compound  symmetry  system  theory  remark  result  expt.
Ag6SiSO8  I41/amd, No. 141  Ru incorporated on the Ag sublattice (Ru_Ag) (4-fold site), substitution level 1/12  DFT (PBEsol)  doubtful: the moment doesn't fit the electron count, so bands are partly filled on this k-mesh  total magnetization of the cell 3.563 μB; maximum local spin moment 2.486 μB  -
Mg6Ba2Ge3  P31m, No. 157  Si incorporated on the Ge sublattice (Si_Ge), substitution level 1/9  MS-PBEl  doubtful: the cell isn't fully relaxed  DOS within ~0.4 eV of E_F 0.364 states/eV per atom  -
MgPt3  Pm-3m  -  DFT (LDA)  -  atomic volume 14.7 Å³/atom  MgPt3 (P4/mmm): volume = 14.00 Å³/atom (diffraction)
Ta2MoWSi2C6  Cm  -  BEEF-vdW  -  heat of formation 0.19 eV atom⁻¹  -
SnTa  P213, No. 198  -  hybrid DFT (HSE06)  doubtful: it includes the strain energy of another functional's geometry  heat of formation -0.02 eV atom⁻¹  -
Y2ZnSn  P-1  In substituting for Sn, 1 in 8  BEEF-vdW  -  DOS within ~0.4 eV of E_F 0.982 states/eV per atom  -
Ag4Cl2IBr  I-4, No. 82  -  GFN1-xTB (tight binding)  -  CBM effective mass 0.69 m0  -
TaNb3O8F4  Pmm2  -  hybrid DFT (HSE06)  -  atomic volume 15.1 Å³/atom  -